Al3 Ga1 P3 Sb1 (Cm), -2% [010] uniaxial strain / r2SCAN-L / calculated E_g: 0.41 eV
Ba1 O8 P2 Si1 (C2/m), under an applied pressure of 1.5 GPa / GGA-PBEsol / V/N: 12.2 Å³/atom
Br2 Ga1 I1 (P63/mmc), -1.5% biaxial strain parallel to (11-20), zero out-of-plane strain / LDA (remark: doubtful: it relaxed to a cell whose proportions differ from the given one's by over 8%) / total energy per atom referenced to zero strain: 3.668 meV/atom / average of the two in-plane principal stresses (tension taken as positive): -1.161 GPa
Al1 Ga1 Li2 O4 (I-4) / MACE-MPA-0 (machine-learned potential) / Voigt–Reuss–Hill shear modulus: 51.67 GPa / Hill-averaged Young's modulus: 129.7 GPa / C11: 122.7 GPa / C12: 57.20 GPa / C13: 77.46 GPa / C33: 133.5 GPa
CsRbHgGeSe4 (I222) / r²SCAN / direction-averaged optical dielectric constant: 5.140 / n_∞ (orientational average): 2.267
Ge3 N2 (R-3m) / PET-OMat-S (machine-learned potential) / formation energy per atom: 0.47 eV/atom
In4BPSb4 (R3m) / SevenNet-l3i5 (machine-learned potential) / minimum optical phonon frequency ω_min at the Γ point (imaginary modes negative): 22.01 cm^-1
Al3 Mo4 Pt1 (Fmm2) / LAK / average DOS within approximately ±0.2 eV of the Fermi level: 0.470 states/eV per atom
NbRh (P4/mmm), +2.4% shear strain between [100] and [001] / r²SCAN / average DOS within approximately ±0.2 eV of the Fermi level: 0.788 states/eV per atom / mean magnitude of the group velocity on the Fermi surface: 6.280 10⁵ m/s / total energy per atom referenced to zero strain: 2.979 meV/atom / shear stress: 2.540 GPa
ZnAl2SnN4 (I-42m) / BEEF-vdW / C33: 233.3 GPa / C44: 126.3 GPa / Poisson's ratio (Hill): 0.264 / polycrystalline longitudinal sound velocity: 7.474 km/s / speed of sound (shear waves, polycrystal): 4.234 km/s / Debye temperature from elastic constants: 608.0 K
Ni2 Sb1 Zn1 (Fm-3m) / optB88-vdW / average DOS within approximately ±0.2 eV of the Fermi level: 0.381 states/eV per atom / mean magnitude of the group velocity on the Fermi surface: 6.402 10⁵ m/s
Ag4 Au2 Nb1 S5 Se3 Ta1 (Pm) / r²SCAN / V/N: 27.9 Å³/atom
Fe3 Mn1 (Pm-3m) / r2SCAN+rVV10 / magnetization M: 3.03 μB/atom
Pb4ZnS5 (I4) / r2SCAN+rVV10+SOC / V/N: 24.5 Å³/atom
Hg1 S1 Te3 Zn3 (P3m1), +2.4% biaxial strain parallel to (10-10), zero out-of-plane strain / revPBE0 / calculated smallest valence-to-conduction band gap at the same k-point: 1.106 eV / total energy per atom referenced to zero strain: 11.02 meV/atom / average of the two in-plane principal stresses (tension taken as positive): 2.415 GPa
Al1 As4 B1 Ga2 (P-42m) / PET-OMAD-S (machine-learned potential) / bulk modulus K: 75 GPa
Ag2 As4 Ba3 Cd2 (P-3m1) / B1WC / calculated smallest valence-to-conduction band gap at the same k-point: 0.633 eV
As1 Cd1 P1 Pb1 (I212121) / PBEsol+D3(BJ) / formation energy per atom: 0.19 eV/atom
Ag3 Rb1 Te2 (P-3m1) / WC (remark: doubtful: it relaxed to a cell whose proportions differ from the given one's by over 8%; without LO-TO splitting) / highest-frequency Γ mode without LO–TO splitting: 239 cm^-1
Al3 Pt1 (Cmcm) / r²SCAN / λ_ep: 0.315 / electron mean free path at 300 K: 16.45 nm
CdI2-type silicon(IV) sulfide, +0.5% [11-20] uniaxial strain / r2SCAN+D3(BJ) (remark: without LO-TO splitting) / highest-frequency Γ mode without LO–TO splitting: 577 cm^-1 [experiment: unstrained SiS2 (bulk chain structure of edge-sharing tetrahedra, Ibam): highest zone-centre phonon 630 cm⁻¹ (Raman)]
C1 Cd2 Sc2 (R-3m) / vdW-DF2 / average DOS within approximately ±0.2 eV of the Fermi level: 0.646 states/eV per atom
Al3 As1 P1 Sb1 (Cm) / r²SCAN / Voigt–Reuss–Hill shear modulus: 42.29 GPa / Hill-averaged Young's modulus: 106.2 GPa / Poisson's ratio (Hill): 0.256 / hardness (Vickers, empirical estimate): 6.386 GPa / polycrystalline longitudinal sound velocity: 6.018 km/s
BS (boron monosulfide) (P-3m1) / PBEsol+D3(BJ) / minimum optical phonon frequency ω_min at the Γ point (imaginary modes negative): 202.6 cm^-1
O7 Sc2 Sn1 Ti1 (Cm) / r²SCAN / density ρ: 4.045 g/cm^3 / mean distance to the closest neighbouring atom: 1.908 Å / a-axis length: 6.464 Å / b lattice parameter: 9.008 Å / lattice constant c: 5.288 Å / conventional unit cell angle β: 100.8 deg
Ba1 Ca2 S6 Sr3 (Cm) / HSE / calculated E_g: 3.30 eV
GaAlSe3 (R3c) / r²SCAN / Debye temperature from elastic constants: 305.1 K
Al1 Mo2 Ru3 (P4/mmm) / mBEEF / average DOS within approximately ±0.2 eV of the Fermi level: 0.847 states/eV per atom
As1 Cd1 Cl1 O2 (P21/m) / r²SCAN / formation energy per atom: -1.31 eV/atom
Er1 Mo1 O6 Ra2 (Fm-3m) / GGA-PBEsol / magnetization M: 0.21 μB/atom
MgZn3Te4 (P-43m) / r²SCAN / minimum optical phonon frequency ω_min at the Γ point (imaginary modes negative): 55.77 cm^-1 / direction-averaged optical dielectric constant: 7.030 / n_∞ (orientational average): 2.651 / birefringence (n_e − n_o): 0.000
Cu3TaS4 (copper tantalum sulfide) (P-43m) / GGA-PBEsol / Poisson's ratio (Hill): 0.406 / polycrystalline longitudinal sound velocity: 4.538 km/s / speed of sound (shear waves, polycrystal): 1.808 km/s / Debye temperature from elastic constants: 232.0 K